Computed values

MoSi (P213) | SevenNet-0 (machine-learned potential) | volume: 15 Å^3/atom
Hg₂AsI (No. 160) | r2SCAN+D4 | volume: 34 Å^3/atom
Hf₃N₂ (No. 12) | DFT-r2SCAN | volume: 14 Å^3/atom
Ti₃Pb (No. 194) | SevenNet-l3i5 (machine-learned potential) | volume: 19 Å^3/atom
MgSb2O6 (C2/m) | DFT-PBE | volume: 13 Å^3/atom [experiment: MgSb2O6 (P42/mnm): volume = 10.97 Å³/atom (diffraction)]
Cd3HgZnTe5 (R3m) | DFT-PBE | volume: 35 Å^3/atom
TiN (No. 187) | PET-OMat-S (machine-learned potential) | volume: 10 Å^3/atom [experiment: TiN (Fm-3m): volume = 9.49 Å³/atom (diffraction)]
NaLiO (Pnma) | SevenNet-0 (machine-learned potential) | volume: 10 Å^3/atom
SrPt5 (P6/mmm) | rSCAN | volume: 19 Å^3/atom [experiment: volume = 18.35 Å³/atom (diffraction)]
Sn₄Pb₆Se₃STe₆ (No. 5) | DFT-PBEsol | volume: 30 Å^3/atom
HfGeN2O (Cc) | SevenNet-l3i5 (machine-learned potential) | volume: 18 Å^3/atom
HgP₄ (No. 14) | r2SCAN+rVV10 | volume: 21 Å^3/atom
3R-MoSe₂ | CHGNet 0.3.0+D3(BJ) (machine-learned potential) | volume: 20 Å^3/atom
loellingite FeAs₂ | PET-OMat-S (machine-learned potential) | volume: 15 Å^3/atom [experiment: volume = 15.24 Å³/atom (diffraction)]
NbTaLi₂O₆ (No. 146) | DFT-PBEsol | volume: 10 Å^3/atom
GaSb | DFT (LDA) | volume: 28 Å^3/atom